When unstrained KAuSe2 (P4/mbm) is measured, the highest zone-centre phonon is 231 cm⁻¹ (far-infrared absorption). r2SCAN meta-GGA predicts that KAuSe2 (P4/mbm) (-1% biaxial strain in the (100) plane) (remark: without LO-TO splitting) has an ω_max(Γ) of 228 cm^-1. HSE06+BSE predicts that O8ScSi2Ta (I-4) has an E_B of the lowest-lying direct exciton of 0.906 eV, a lowest bright exciton energy of 4.353 eV and a refractive index at 589 nm including excitonic effects of 2.188. rVV10 predicts that Br6PdSe2 (P-1) (at p = 3 GPa) (remark: without LO-TO splitting) has an ω_max(Γ) of 261 cm^-1. GGA-PBEsol predicts that CaCdF6Rb2 (Fm-3m) (remark: without LO-TO splitting) has an ω_max(Γ) of 486 cm^-1. GGA-PBEsol predicts that AcAgPb2Se4 (I4/mmm) has a wavenumber of the lowest-lying optical phonon at the Brillouin zone centre (negative if imaginary) of -44.97 cm^-1. PET-OMat-S (machine-learned potential) predicts that La2NbVO8 (I-4m2) has a v_t (polycrystal) of 2.710 km s⁻¹ and a Debye temperature (elastic) of 358.2 K. r2SCAN meta-GGA predicts that zinc-blende CdS (F-43m) (-1% uniaxial strain along [001]) has an E_strained − E_unstrained of 0.202 meV per atom and an applied uniaxial stress (σ > 0 for tension) of -0.252 GPa. PET-OMAD-S (machine-learned potential) gives Cu4InLa (Cmmm) (remark: without LO-TO splitting) an ω_max(Γ) of 226 cm^-1. r2SCAN meta-GGA predicts that Au2CaMg (P4/mmm) (shear strain of +2.4% between the [100] and [001] directions) has a density of electronic states g(E) within roughly 0.2 eV on either side of the Fermi level of 0.381 states/eV per atom, a Fermi-surface average of v_F of 8.649 10⁵ m/s, an E_strained − E_unstrained of 0.936 meV per atom and a shearing stress of 0.628 GPa. HSE06 hybrid DFT gives In3Al3Sb2As4 (P3m1) (-1% biaxial strain in the (11-20) plane) a volume of 27.4 Å^3/atom. MACE-MPA-0 (machine-learned potential) gives Fe7Ga (I4/mmm) a formation energy of -0.05 eV atom⁻¹. HLE17 predicts that Ba2BN2H (R-3m) has an electron effective mass of 1.22 mₑ. evGW0@PBEsol gives CdO4SnZn (Imma) a computed E_gap of 1.85 eV. GGA-PBEsol predicts that Al3RhSn2Ti3 (P-62m) has a density of electronic states g(E) within roughly 0.2 eV on either side of the Fermi level of 1.092 states/eV per atom, a polycrystalline shear modulus in the Voigt-Reuss-Hill approximation of 38.85 GPa, a Young's modulus (Voigt–Reuss–Hill average) of 104.5 GPa, a C11 of 150.3 GPa, a C12 of 102.0 GPa and a C13 of 87.14 GPa. MACE-MPA-0 (machine-learned potential) gives WTaNbAl9 (Fmm2) a polycrystalline shear modulus in the Voigt-Reuss-Hill approximation of 103.8 GPa, a Young's modulus (Voigt–Reuss–Hill average) of 255.9 GPa, a Poisson's ratio (Voigt–Reuss–Hill average) of 0.233, a polycrystalline longitudinal elastic wave velocity v_l of 6.790 km s⁻¹, a v_t (polycrystal) of 4.007 km s⁻¹ and a Debye temperature (elastic) of 536.0 K. HSE06 hybrid DFT predicts that AlIn2Mg (I-4m2) (under biaxial strain of +3% in the (001) plane) has a volume of 23.3 Å^3/atom.